{"compound": "Mg4La4CdHg3In4", "space_group": "P-43m", "method": "DFT (PBEsol)", "volume per atom [Å^3/atom]": 25.3}
{"compound": "Pb2SnMg2Se5", "space_group": "I4mm", "method": "DFT (PBEsol)", "volume per atom [Å^3/atom]": 25.3}
{"compound": "MgSnO2", "space_group": "Imma", "method": "optB88-vdW", "volume per atom [Å^3/atom]": 17.7}
{"compound": "CoNi3Si4", "space_group": "Pmc21", "method": "DFT (PBEsol)", "volume per atom [Å^3/atom]": 11.7}
{"compound": "CuBi2S3F", "space_group": "P21/m", "method": "PBEsol+D3", "volume per atom [Å^3/atom]": 19.0}
{"compound": "SrPtGe2", "space_group": "R-3m", "method": "DFT-LDA", "volume per atom [Å^3/atom]": 20.8}
{"compound": "YbCo2Ga2", "space_group": "I4/mmm", "method": "MACE-MPA-0 (machine-learned potential)", "volume per atom [Å^3/atom]": 16.4}
{"compound": "Y2Mo2O7", "space_group": "Fd-3m", "system": "+0.8% uniaxial strain along [001]", "method": "SevenNet-l3i5 (machine-learned potential)", "volume per atom [Å^3/atom]": 12.9, "expt.": "unstrained Y2Mo2O7 (Fd-3m): volume 12.17 Å³/atom (diffraction)"}
{"compound": "La3In3Si", "space_group": "Imm2", "method": "PET-OMat-S (machine-learned potential)", "volume per atom [Å^3/atom]": 29.8}
{"compound": "ThRhAs", "space_group": "P-43m", "method": "TM", "volume per atom [Å^3/atom]": 22.0}
{"compound": "Cs2CuIrCl6", "space_group": "Fm-3m", "method": "SevenNet-l3i5 (machine-learned potential)", "volume per atom [Å^3/atom]": 25.4}
{"compound": "C15 TiCr2", "method": "MACE-MPA-0 (machine-learned potential)", "volume per atom [Å^3/atom]": 13.5, "expt.": "TiCr2 (P63/mmc): volume 14.05 Å³/atom (diffraction)"}
{"compound": "defect pyrochlore lead metastannate", "method": "HSE06 hybrid DFT", "volume per atom [Å^3/atom]": 14.9, "expt.": "volume 15.39 Å³/atom (diffraction)"}
{"compound": "C6H6In2F2O4", "space_group": "P-1", "system": "pressure: 1 GPa", "method": "HSE06+D3", "volume per atom [Å^3/atom]": 10.5}
{"compound": "hcp Rh", "space_group": "P63/mmc", "method": "r2SCAN meta-GGA", "remark": "doubtful", "volume per atom [Å^3/atom]": 13.8, "expt.": "Rh (Fm-3m): volume 13.75 Å³/atom (diffraction)"}
{"compound": "Ag3Rh3Co6Al4", "space_group": "Cm", "method": "MACE-MPA-0 (machine-learned potential)", "volume per atom [Å^3/atom]": 13.6}
{"compound": "Sc6RuTe2", "space_group": "P-62m", "system": "-1.5% strain applied along the [1-100] axis", "method": "DFT (PBEsol)", "volume per atom [Å^3/atom]": 21.3}
{"compound": "Rh4Ni2Pd3", "space_group": "Immm", "method": "MACE-MPA-0 (machine-learned potential)", "volume per atom [Å^3/atom]": 14.0}
{"compound": "ZrAgSb", "space_group": "Pnma", "method": "PET-OMat-S (machine-learned potential)", "volume per atom [Å^3/atom]": 21.6}
{"compound": "scandium oxide (Sc2O3)", "space_group": "R-3c", "method": "r2SCAN meta-GGA", "volume per atom [Å^3/atom]": 11.8, "expt.": "Sc2O3 (Ia-3): volume 11.80 Å³/atom (diffraction)"}
{"compound": "Ti5Fe4Ni", "space_group": "P4/mmm", "method": "SevenNet-0 (machine-learned potential)", "volume per atom [Å^3/atom]": 13.1}
{"compound": "MgHfTiO5", "space_group": "Cmc21", "system": "biaxially strained by +1.6% in the (001) plane", "method": "DFT (PBEsol)", "volume per atom [Å^3/atom]": 12.5}
{"compound": "Cs2KHSe2O8", "space_group": "C2/m", "method": "r²SCAN+D3(BJ)-ATM", "volume per atom [Å^3/atom]": 17.9}
{"compound": "Pb4SSeTe2", "space_group": "Imma", "system": "Imma configuration, 62% heteroatomic pairs", "method": "DFT (PBEsol)", "volume per atom [Å^3/atom]": 30.4}